DFT results

Formula  Symmetry  Method  V/N [Å³/atom]  measured
VBaSeS₂  Amm2  DFT-r2SCAN  23  -
Ag2SBr2  C2/m  r²SCAN+rVV10  24  -
Zn₄PdSr  Pmma  DFT-r2SCAN  20  -
TiSc₂CaO₆  R3  DFT-r2SCAN  12  -
PtCo₈Nb₃  P3m1  DFT-r2SCAN  13  -
RhCaSr₂Ba  P4/mmm  DFT-r2SCAN  42  -
CrNbSc₂C₃  Cmcm  DFT-r2SCAN  13  -
MoRb₂S₄  Pnma  r²SCAN+rVV10  30  volume 30.18 Å³/atom (293 K, diffraction)
ReCsCl₆  R3̄  r²SCAN+rVV10  27  -
Sr2RhZrO6  Fm-3m  DFT-r2SCAN  13  -
CaPuF6  Fm-3m  DFT-r2SCAN  21  -
ordered Rb₁.₅Na₀.₅CrO₄  P3̄m1  DFT-r2SCAN  17  -